Task: estimate the HSE06 result for monoclinic BaS3Si (space group C2/m).
Answer: volume 26 Å³/atom

Task: estimate the r²SCAN result for V3PtB4 (space group Pmmm) (-1.5% biaxial strain in the (001) plane).
Answer: computed band gap 0.0 eV

Q: What does HSE06 give for rhombohedral Pb5Se7SnZn (space group R3m)?
A: The computed band gap is 0.6 eV.

Q: What does r²SCAN give for orthorhombic Fe3Ir2Ni6Pd (space group Pmm2) (biaxially strained by -1.2% in the (001) plane)?
A: The net moment is 1.2 μB/atom.

Q: What does SevenNet-l3i5 (machine-learned potential) give for hexagonal Cu2In3Ti3 (space group P-62m)?
A: The energy of formation is -0.1 eV/atom.

Task: estimate the r²SCAN result for Fe2ZnSn4 (space group R-3m) (remark: not the ground state).
Answer: energy of formation 0.2 eV/atom

Task: estimate the MS-PBEl result for tetragonal NbPt5Zn2 (space group I4/mmm) ((001) plane strained biaxially by -3%, remaining dimensions unchanged).
Answer: density of states within about 0.2 eV of the Fermi level 0.383 states/eV per atom

When Cu (Fm-3m) is measured, the band gap is 0 eV (a metal, no gap).
Task: estimate the LDA result for hcp copper (space group P6_3/mmc).
Answer: computed band gap 0.0 eV

Task: estimate the LDA result for trigonal Br3FH2Y2 (space group P3m1) (remark: doubtful: it includes the strain energy of another functional's geometry).
Answer: energy of formation -2.3 eV/atom

In experiments on CuLaO2 (R-3m), a = 3.833, c = 17.092 Å (delafossite).
Q: What does HSE06 give for delafossite CuLaO2 (space group R-3m)?
A: The lattice constant a is 3.835 Å, the lattice constant c is 17.04 Å, the density is 5.383 g/cm³, the mean distance to the nearest neighbour is 1.967 Å, the shortest distance from Cu to its first shell of neighbours is 1.808 Å and the longest distance from Cu to its first shell of neighbours is 1.808 Å.

Q: What does PBEsol give for WTeO6 (space group P3)?
A: The onset of strong absorption (10 per μm) is 2.656 eV, the reflectance at 589 nm is 25.21 %, the refractive index at 589 nm is 3.017, the extinction coefficient at 589 nm is 0.008, the refractive index at 193 nm is 1.299 and the extinction coefficient at 193 nm is 0.809.

Q: What does r²SCAN give for orthorhombic Al6Nb2Ta3 (space group Cmmm)?
A: The energy of formation is -0.2 eV/atom.

Task: estimate the evGW@r2SCAN result for orthorhombic AsGa5N2P2 (space group Imm2) (-2% [010] uniaxial strain).
Answer: computed smallest direct gap 1.375 eV

Task: estimate the r2SCAN+D3(BJ) result for InTe (space group Fm-3m) (+1% uniaxial strain along [110]).
Answer: density of states within about 0.2 eV of the Fermi level 0.459 states/eV per atom, mean Fermi velocity 9.866 10⁵ m/s, energy relative to the unstrained cell 0.352 meV/atom and uniaxial stress, positive in tension 0.443 GPa

Q: What does r2SCAN+D3(BJ) give for trigonal Pt2S3Se3Ti (space group P3m1)?
A: The elastic constant C33 is 29.91 GPa, the elastic constant C44 is 19.16 GPa and the Poisson's ratio (Hill average) is 0.224.

Task: estimate the optB88-vdW result for triclinic Au2PbSn3Sr3 (space group P1) (P1 chemical order, 50% hetero-pairs) (remark: doubtful: it includes the strain energy of another functional's geometry).
Answer: energy of formation -0.6 eV/atom

Task: estimate the AM05 result for monoclinic C2FeSc2 (space group C2/m).
Answer: net moment 0.1 μB/atom

Q: What does BEEF-vdW give for Mg2In2S3Te2 (space group P-3m1)?
A: The computed smallest direct gap is 1.458 eV.

Task: estimate the PBEsol result for cubic BPt6V2 (space group Fm-3m).
Answer: energy of formation -0.3 eV/atom

Task: estimate the MACE-MPA-0 (machine-learned potential) result for Au4AgGa (space group Cmmm).
Answer: volume 18 Å³/atom

Task: estimate the r²SCAN result for cubic GaMnRh2 (space group Fm-3m).
Answer: elastic constant C12 149.1 GPa, elastic constant C44 115.4 GPa, largest spin moment on one atom 3.815 μB, Poisson's ratio (Hill average) 0.293, longitudinal speed of sound in a polycrystal 5.632 km/s and transverse speed of sound in a polycrystal 3.045 km/s

Q: What does PBEsol give for trigonal Ge4Ni4Pt3 (space group P3m1) (+0.8% [0001] uniaxial strain)?
A: The volume is 14 Å³/atom.

In the lab, unstrained PbS (Fm-3m) shows a highest zone-centre phonon of 65 cm⁻¹ (at 300 K).
Task: estimate the AM05 result for rock-salt lead(II) sulfide ((110) plane strained biaxially by +1%, remaining dimensions unchanged) (remark: without LO-TO splitting).
Answer: top optical phonon 71 cm-1

Experimentally, CH4N2O (P-421m) at ambient pressure has a volume of 9.11 Å³/atom (293 K, diffraction).
Task: estimate the r2SCAN+rVV10 result for tetragonal CH4N2O (space group P-42_1m) (at a pressure of 3 GPa).
Answer: volume 8 Å³/atom